Simulation summary

Formula & Symmetry & System & Method & Remark & Volume [Å³/atom] & measured \\
\hline
tetragonal ScAgS₂ & P4̄2₁m & - & DFT (r2SCAN) & - & 19.4 & - \\
orthorhombic Ti₄Zr₄BiSb₃ & Amm2 & - & PET-OMat-S (machine-learned potential) & - & 21.6 & - \\
BaSrSc2Te6 & Cm & - & DFT (r2SCAN) & - & 37.9 & - \\
tetragonal Ni₂PdIn & P4/mmm & - & DFT (r2SCAN) & - & 13.8 & - \\
LaHfPd2Ga2 & P-3m1 & - & MACE-MPA-0 (machine-learned potential) & - & 20.3 & - \\
monoclinic BeCuGaTe₃ & Cm & - & SevenNet-0+D3(BJ) (machine-learned potential) & - & 25.0 & - \\
trigonal Mg₂Cd₄S₃Se₃ & P3m1 & at 4.5 GPa & DFT (PBEsol) & - & 23.9 & - \\
triclinic AsSe₂S₃F & P1 & - & DFT (LDA) & - & 20.8 & - \\
PdSb2 & Pnnm & +1.2% uniaxial strain along [010] & vdW-DF3-opt2 & - & 24.2 & unstrained PdSb2 (Pa-3): volume = 22.51 Å³/atom (diffraction) \\
tetragonal CoPt₄Ni & P4/mmm & +0.75% uniaxial strain along [100] & MACE-MPA-0 (machine-learned potential) & - & 14.3 & - \\
cubic ZnAu₃ & Pm3̄m & - & PET-OMAD-S (machine-learned potential) & - & 16.1 & ZnAu3 (Cmce): volume = 16.26 Å³/atom (diffraction) \\
hexagonal Hf₄N₂AsTe & P6̄m2 & - & DFT (r2SCAN) & - & 16.1 & - \\
rhombohedral AuBiTe₂ & R3̄m & - & DFT (PBEsol) & - & 27.5 & - \\
tetragonal TiCoAl₂ & P4/mmm & - & DFT (r2SCAN) & - & 13.6 & - \\
VNi5 & P-62m & - & HISS & - & 10.5 & - \\
monoclinic Hf₂ZrSSe₅ & Cm & -2% biaxial strain in the (001) plane & rVV10 & - & 24.7 & - \\
monoclinic NaC₂O₂ & C2/m & - & AM05 & doubtful & 13.3 & - \\
monoclinic ordered Cu₂Sn₀.₅Ge₀.₅S₃ & Cm & - & HSE12 & - & 19.5 & - \\
zinc-blende CdSe & F-43m & - & vdW-DF2 & - & 32.3 & CdSe (P63mc): volume = 28.05 Å³/atom (diffraction) \\
tetragonal ordered PdNiGe₀.₅Si₀.₅ & P4mm & - & MACE-MPA-0 (machine-learned potential) & - & 13.4 & - \\
tetragonal Cs₂TaOBrCl₄ & I4mm & - & OFR2 & - & 29.7 & - \\
TiVMo2O6 & R3 & +3.6% biaxial strain in the (0001) plane & r2SCAN+D3(BJ)-ATM & doubtful: the cells may be in different spin or electronic states, so their differences needn't come from the stated change & 10.8 & - \\
HfPtNiZn & F-43m & +2% biaxial strain in the (111) plane & DFT (LDA) & - & 14.8 & - \\
monoclinic KRbLaYTe₄ & P2/m & - & MACE-MPA-0 (machine-learned potential) & - & 39.2 & - \\
tetragonal ordered Cd₀.₅Hg₀.₅S & P4̄m2 & at 2 GPa & r2SCAN-L & - & 25.3 & - \\
SrZrPt2 & P4/mmm & - & DFT (PBEsol) & - & 21.2 & - \\
trigonal HfNbW₂N₄ & P3m1 & - & DFT (LDA) & - & 10.3 & - \\
orthorhombic ordered RbBr₀.₇₅I₀.₂₅ & Cmmm & - & DFT (PBEsol) & - & 42.2 & - \\
tetragonal LaScCuSi₂ & I4̄m2 & - & DFT (PBEsol) & - & 19.3 & - \\
CaZr2TeO8 & Cmmm & - & DFT (PBEsol) & - & 12.7 & - \\
WRhO4 & Cmmm & - & DFT (r2SCAN) & - & 10.9 & - \\
trigonal ordered Sn₀.₃₇₅Ge₀.₂₅Si₀.₃₇₅ & P3m1 & at 1 GPa & DFT (PBEsol) & - & 25.3 & - \\